Within r2SCAN, monoclinic Na4CoO3 in Cc is found to have a volume of 16 Å³ per atom. As measured, it has a volume of 14.67 Å³/atom (diffraction). tetragonal BaBeI4 in P4/nbm was studied in r2SCAN+rVV10, where its volume equals 39 Å³ per atom. Within r2SCAN, monoclinic K4V2O7 in C2/m is found to have a volume of 17 Å³ per atom. Within r2SCAN, NaEuIrH6 in F-43m is found to have a volume of 11 Å³ per atom. monoclinic BaBe(PO4)F in Cc was studied in r2SCAN, where its volume equals 12 Å³ per atom. Measurements on BaBe(PO4)F (P1) find a volume of 12.49 Å³/atom (diffraction). hexagonal Ag3PS4 in P63mc was studied in r2SCAN+D4, where its volume equals 21 Å³ per atom. Experimentally, Ag3PS4 (Pmn21) has a volume of 21.32 Å³/atom (diffraction). Within r2SCAN+U, monoclinic Ti2O3 in C2/c is found to have a volume of 11 Å³ per atom. In experiments on Ti2O3 (R-3c), the volume is 10.53 Å³/atom (diffraction). tetragonal La3Th4Sc4 in I4/mmm was studied in PBEsol, where its volume equals 29 Å³ per atom.